Computed values

| compound | space group | system | experimental value | method | remark | result |
|---|---|---|---|---|---|---|
| monoclinic NOSc₂ | C2/m, No. 12 | - | - | DFT-HSE06 | - | volume per atom 11.1 Å3/atom |
| w-BN | P63mc | +2.25% shear strain between [11-20] and [1-100] | unstrained BN (hexagonal, AA' stacking, P63/mmc): highest zone-centre phonon 1366 cm⁻¹ (Raman spectroscopy) | non-SCC DFTB (tight binding) | without LO-TO splitting | highest phonon wavenumber at q = 0 (without LO–TO splitting) 966 cm⁻¹ |
| LaInSi2 | P-3m1 | - | - | DFT (LDA) | - | density of states N(E) averaged over approximately E_F ± 0.2 eV 0.312 states/eV per atom |
| GaAl3P2Sb2 | P-4m2 | +1% uniaxial strain along [001] | - | DFT-r2SCAN | doubtful | static ε_r 11.7 |
| trigonal Cl₆Cs₂InLi | P3̄m1, No. 164 | - | - | DFT (LDA) | - | computed lowest direct band-gap energy E_dir 3.419 eV |
| hexagonal Cu₂InSn₃ | P6̄m2, No. 187 | on the lattice of Ag3Cu2In | - | mBEEF | - | density of states N(E) averaged over approximately E_F ± 0.2 eV 0.360 states/eV per atom |
| orthorhombic HfSi₆W₂ | C222, No. 21 | - | - | DFT-PBEsol | doubtful: the average over energy may be far from the value at the Fermi level itself, and can even change the other way | density of states N(E) averaged over approximately E_F ± 0.2 eV 0.271 states/eV per atom |
| WMoO4 | Cmmm | -2.25% uniaxial strain along [001], other dimensions held | - | DFT-HSE06 | - | density of states N(E) averaged over approximately E_F ± 0.2 eV 0.210 states/eV per atom |
| orthorhombic InNbO₄ | Pnc2, No. 30 | +2.4% biaxial strain in the (001) plane | unstrained InNbO4 (P2/c): volume 11.96 Å³/atom (diffraction) | rMS-RPBEl | - | volume per atom 12.8 Å3/atom |
| monoclinic AgAu₄In | C2/m, No. 12 | +1.6% uniaxial strain along [001], other dimensions held | - | optB86b-vdW | - | density of states N(E) averaged over approximately E_F ± 0.2 eV 0.324 states/eV per atom |
| cubic Mo₅V₃ | Im3̄m, No. 229 | - | - | DFT (LDA) | - | density of states N(E) averaged over approximately E_F ± 0.2 eV 0.526 states/eV per atom; Voigt–Reuss–Hill shear modulus 102.3 GPa; Young's modulus (Voigt–Reuss–Hill average) 271.9 GPa; C11 466.5 GPa; C12 165.0 GPa; C44 78.49 GPa |
| tetragonal BaNaNb₂O₆ | P4/mmm, No. 123 | - | - | DFT-PBEsol | - | volume per atom 12.9 Å3/atom |
| Li2SiS3 | Cmc21 | at 6 GPa | - | GW (G₀W₀@HSE06) | - | computed lowest direct band-gap energy E_dir 5.356 eV |
| orthorhombic PdRb₂SeTe | Imm2, No. 44 | - | - | PET-OMat-S (machine-learned potential) | - | Voigt–Reuss–Hill shear modulus 9.61 GPa; Young's modulus (Voigt–Reuss–Hill average) 25.32 GPa; ν (Hill average) 0.317; longitudinal sound velocity v_l (polycrystalline) 2.736 km/s; shear sound speed (polycrystalline) 1.415 km/s; elastic-constant Debye temperature T_D 146.3 K |
| orthorhombic Ba₂O₆ScTa | Amm2, No. 38 | - | - | DFT-PBEsol | without LO-TO splitting | highest phonon wavenumber at q = 0 (without LO–TO splitting) 747 cm⁻¹ |
| tetragonal Sr₄Zn | I4/m, No. 87 | - | - | DFT-PBEsol | - | formation energy -0.04 eV per atom |
| rhombohedral Pb₄SnTe₅ | R3̄m, No. 166 | -3% biaxial strain in the (0001) plane | - | DFT-PBEsol | - | wavenumber of the lowest-lying optical phonon at the Brillouin zone centre (negative if imaginary) 33.89 cm⁻¹ |
| rock-salt NTi | - | -2.4% biaxial strain in the (111) plane | unstrained NTi (Fm-3m): plasma energy 7 eV | DFT-PBEsol | - | density of states N(E) averaged over approximately E_F ± 0.2 eV 0.385 states/eV per atom; mean Fermi velocity ⟨v_F⟩ 7.473 10⁵ m/s; directionally averaged bare plasma frequency 8.111 eV; intraband plasma frequency ω_p (E ∥ ab) 8.215 eV; c-axis Drude plasma frequency 7.898 eV; direction-averaged resistivity scaling figure of merit (ρ_0λ) 5.838 10⁻¹⁶ Ω m² |
| monoclinic ordered AuGaSe₀.₅S₁.₅ | Cm, No. 8 | - | - | DFT-HSE06 | - | computed bandgap 2.52 eV |
| monoclinic CaCdO₃Zn | P2₁/m, No. 11 | - | - | DFT-r2SCAN | without LO-TO splitting | highest phonon wavenumber at q = 0 (without LO–TO splitting) 514 cm⁻¹ |
| rhombohedral AgAu₂Zn | R3̄m, No. 166 | - | - | BEEF-vdW | - | density of states N(E) averaged over approximately E_F ± 0.2 eV 0.294 states/eV per atom; mean Fermi velocity ⟨v_F⟩ 11.02 10⁵ m/s |
| Pb3SeTe2 | Immm | - | - | rev-vdW-DF2 | - | volume per atom 34.2 Å3/atom |
| rhombohedral MgTe | R3̄m, No. 166 | - | MgTe (P63mc): volume 33.00 Å³/atom (diffraction) | rev-vdW-DF2 | - | volume per atom 33.2 Å3/atom |
| orthorhombic PbSSeSn | Pmm2, No. 25 | - | - | DFT-r2SCAN | - | wavenumber of the lowest-lying optical phonon at the Brillouin zone centre (negative if imaginary) -120.4 cm⁻¹ |